Calculated properties

orthorhombic Mn2GaAl (#47), (110) facet, 6.5 Å film by DFT (r2SCAN) (remark: doubtful: it includes the strain energy of another functional's geometry) -> surface energy γ 1.40 J/m^2
rhombohedral InTe (indium monotelluride) (#160), ultrathin sheet, 2 layers by r2SCAN+D3(BJ) -> hole effective mass m_h* harmonically averaged over directions 1.298 mₑ
trigonal TaSnS4 (#164), neutral H interstitial (H_i), 24-atom cell, from the pure elements by PBE+D3(BJ) -> E_f 0.80 eV
beta-Si3N4 (P63/m), Se substituting for N (site 1 of 2), 1 in 16 by optB86b-vdW -> largest local spin magnetic moment μ_spin 0.040 Bohr magnetons
monoclinic Ti3Ta2Ru5 (#10) by BLYP -> density of states within about 0.4 eV of the Fermi energy 1.081 states/eV per atom
orthorhombic Hf2TiN3 (#71) by DFT-PBEsol -> mass per unit volume 11.51 g/cm^3, average nearest-neighbor distance 2.193 Å, cell length a 3.127 Å, b-axis length 4.411 Å, c-axis lattice parameter 9.348 Å, average distance from Hf to its 6 nearest neighbors 2.211 Å
rhombohedral CdHg4Te5 (#160), (11-20) facet, 4.6 Å film by DFT (LDA) (remark: doubtful: it includes the strain energy of another functional's geometry) -> surface energy γ 0.23 J/m^2
tetragonal CdTeMoO6 (#113), ultrathin sheet, 2 layers by HSE06@PBE -> CBM depth below vacuum 4.44 eV
tetragonal PtNiCuAl3 (#99), neutral antisite Al on the Cu sublattice (AlCu), 24-atom cell by DFT (r2SCAN) (remark: doubtful: a label or description may not fit the structure that was computed) -> mean outward displacement of first-shell atoms from the defect site 0.016 Å
tetragonal GaAl2As3 (#119), (100) facet, 10.1 Å film by DFT-PBEsol -> VBM depth below vacuum 5.22 eV
wurtzite cadmium sulfide (#186), (11-20) facet, 8.3 Å film by PBEsol+D3 -> surface energy γ 0.62 J/m^2
rhombohedral PbCdSeTe (#160) by PET-OMAD-S (machine-learned potential) -> atomic volume 27.5 Å³ per atom
monoclinic Cu2InAlO4 (#12) by SevenNet-0 (machine-learned potential) -> VRH shear modulus G 46.89 GPa, VRH Young's modulus 126.5 GPa, Poisson's ratio (Hill) 0.349, polycrystalline P-wave velocity 5.995 km s⁻¹, shear sound speed (polycrystalline) 2.885 km s⁻¹, elastic Debye temperature θ_D 418.7 K
tetragonal SiO2 (silica) (#82), (110) facet, 12.5 Å film by DFT-PBEsol (remark: doubtful: it includes the strain energy of another functional's geometry) -> surface energy γ 1.70 J/m^2; vs experimental value: SiO2 (amorphous): mean surface energy = 0.259 J/m² (296 K, heat of solution)
monoclinic BaCaLiMgZn2 (#6) by SCAN -> computed electronic band gap 0.00 eV
NbWS2Se2 (P-6m2), neutral Nb vacancy, 24-atom cell by DFT-PBE (remark: doubtful) -> density of states within about 0.4 eV of the Fermi energy 0.230 states/eV per atom
trigonal InGaSb2 (#156), (11-20) facet, 6.7 Å film by DFT-PBEsol -> CBM depth below vacuum 4.46 eV
tetragonal Ti2NbN3 (#139), (001) facet, 6.5 Å film by PET-OMat-S (machine-learned potential) -> surface energy γ 1.15 J/m^2
orthorhombic TaFeP (#62), (001) facet, 10.3 Å film by PET-MAD-S 1.6 (machine-learned potential) -> surface energy γ 3.08 J/m^2
trigonal CGeSi6 (#156), (11-20) facet, 9.2 Å film by DFT-PBE -> computed direct band gap 0.606 eV
monoclinic SnSi5Ge6 (#8) by DFT-PBE -> cell length a 13.37 Å, b-axis length 4.033 Å, c-axis lattice parameter 11.42 Å
titanium dioxide(B) (#12), (110) facet, 10.7 Å film by DFT-PBE -> VBM depth below vacuum 7.28 eV; vs experimental value: TiO2 (P42/mnm): ionisation energy = 8 eV ((110) face)
SiS2 (silicon disulfide), In replacing Si (InSi) in a sheet, 1 in 8 by PBE+D3 -> total spin moment per cell 1 Bohr magnetons, largest local spin magnetic moment μ_spin 0.159 Bohr magnetons
trigonal VMoN2 (#164), (10-10) facet, 4.9 Å film by DFT-PBE -> surface energy γ 1.96 J/m^2